First-principles data

Q: What does r2SCAN give for the Sc-Hf-Ir compound Sc<sub>2</sub>HfIr<sub>2</sub> (P-3m1)?
A: The length of lattice vector a is 4.475 Å and the lattice constant c is 5.679 Å.

Q: What does r2SCAN give for the Ru-Co compound Ru<sub>5</sub>Co<sub>3</sub> (P3m1) (remark: doubtful)?
A: The VRH shear modulus G is 139.4 GPa, the Hill-averaged Young's modulus is 357.6 GPa, the C<sub>11</sub> is 484.4 GPa, the C<sub>12</sub> is 198.0 GPa, the C<sub>13</sub> is 155.1 GPa and the C<sub>33</sub> is 483.4 GPa.

Task: estimate the r2SCAN result for the (11-20) surface plane of magnesium scandium oxide (MgSc<sub>2</sub>O) (R3m) (film 8.0 angstroms in thickness).
Answer: WF 3.28 eV

Q: What does rVV10 give for molybdenum tin sulfide (Mo<sub>2</sub>SnS<sub>6</sub>) (P3m1)?
A: The calculated energy gap between occupied and unoccupied states is 0.000 eV.

Task: estimate the SOGGA result for the (10-10) surface of Hf6AuAs2 (P-62m) (6.4 Å film).
Answer: electronic DOS in a window of about ±0.2 eV centered on the Fermi energy 1.140 states/eV per atom

Task: estimate the PBEsol result for MnLa<sub>4</sub>OSe<sub>6</sub> (P6<sub>3</sub>mc).
Answer: length of lattice vector a 9.655 Å and lattice constant c 7.006 Å
In the lab, it shows a = 9.76, c = 7.072 Å (diffraction).

Task: estimate the mBEEF result for the (010) surface plane of Ti-Al compound TiAl (Pmma) (film 17.4 angstroms in thickness) (remark: doubtful: it includes the strain energy of another functional's geometry).
Answer: surface energy 1.61 J/m^2

Task: estimate the PBEsol result for Bi substituting for Si (5-fold site) in TbIrSi3 (I4mm) (1 in 15).
Answer: electronic DOS in a window of about ±0.4 eV centered on the Fermi energy 1.463 states/eV per atom, spin polarization near the Fermi level -79.52 %, net spin magnetisation per cell 28.67 Bohr magnetons and highest spin magnetic moment among all atomic sites 5.786 Bohr magnetons

Task: estimate the LDA result for a two-dimensional crystal of MoWSSe<sub>3</sub> (P2<sub>1</sub>/m) (2-layer stack).
Answer: valence band maximum below the vacuum level 5.18 eV

Q: What does SOGGA give for the (110) surface of TaRu5Si4 (P4/mmm) (4.1 Å film)?
A: The WF is 4.77 eV.

Task: estimate the N12 result for the (110) surface plane of Co-Pd-Al compound CoPd<sub>2</sub>Al<sub>3</sub> (P4/mmm) (film 8.2 angstroms in thickness).
Answer: net spin moment 0.04 Bohr magnetons per atom

Q: What does PBEsol give for GaAl<sub>3</sub>Mg<sub>2</sub>S<sub>4</sub>Se<sub>4</sub> (P1)?
A: The bulk modulus B is 38 GPa.

Task: estimate the SG4 result for a (100)-oriented slab of Ca-Mg-Pd compound CaMgPd (~14 Å thick).
Answer: electronic DOS in a window of about ±0.2 eV centered on the Fermi energy 0.413 states/eV per atom

Q: What does PBEsol give for the (10-10) surface of CoNi3 (R-3m) (4.9 Å film)?
A: The surface energy is 2.76 J/m^2.

Q: What does r2SCAN give for a neutral Hf-on-Zr antisite in HfZrO4 (I41md) (48-atom cell)?
A: The calculated largest energy gap near the Fermi level is 4.856 eV and the calculated energy gap between occupied and unoccupied states is 4.856 eV.

Q: What does r2SCAN give for In<sub>Pd</sub> (site 4 of 4) in Y-Zr-Pd compound Y<sub>2</sub>ZrPd<sub>9</sub> (P4/mmm) (1 of 18 replaced)?
A: The length of lattice vector a is 4.065 Å, the lattice constant c is 12.38 Å, the average nearest-neighbor distance at the 12-coordinate dopant site is 2.929 Å and the per-atom volume change ΔV/V<sub>0</sub> is 1.699 %.

Q: What does HSE06 give for Te<sub>Zn</sub> (site 2 of 3) in 6H-ZnS (1 of 24 replaced)?
A: The calculated largest energy gap near the Fermi level is 1.586 eV and the calculated energy gap between occupied and unoccupied states is 1.586 eV.
In the lab, undoped ZnS (6H, P63mc) shows a band gap of 3.84 eV.

Task: estimate the r2SCAN result for a neutral Ti vacancy (site 2 of 3) in MnTi₃C₂As₂ (P3m1, no. 156) (pure-element reservoirs, 32-atom supercell).
Answer: ΔE<sub>f</sub> 4.93 eV

Task: estimate the SCAN+rVV10 result for the (010) surface plane of yttrium tin telluride (Y<sub>4</sub>SnTe<sub>4</sub>) (C2/m) (film 6.4 angstroms in thickness) (remark: doubtful: it includes the strain energy of another functional's geometry).
Answer: surface energy 0.98 J/m^2

Q: What does EAM (force field) give for the Fe-Pd-Cu compound Fe<sub>2</sub>Pd<sub>6</sub>Cu (Fmmm) (remark: without LO-TO splitting)?
A: The ω<sub>max</sub>(Γ) is 227 cm-1.

Task: estimate the PBEsol result for a neutral Nb vacancy in Ba3ScNb2O9 (P-3m1) (30-atom cell).
Answer: electronic DOS in a window of about ±0.4 eV centered on the Fermi energy 0.681 states/eV per atom

Task: estimate the TASK result for the (001) surface of BaCdS2 (Pnma) (13.8 Å film).
Answer: valence band maximum below the vacuum level 6.11 eV

Task: estimate the MS-B86bl result for Sc2TiRh5B2 (P4/mbm).
Answer: electronic DOS in a window of about ±0.4 eV centered on the Fermi energy 0.263 states/eV per atom

Task: estimate the MS-PBEl result for hafnium silicide (HfSi<sub>2</sub>) (C2/c).
Answer: electronic DOS in a window of about ±0.4 eV centered on the Fermi energy 0.252 states/eV per atom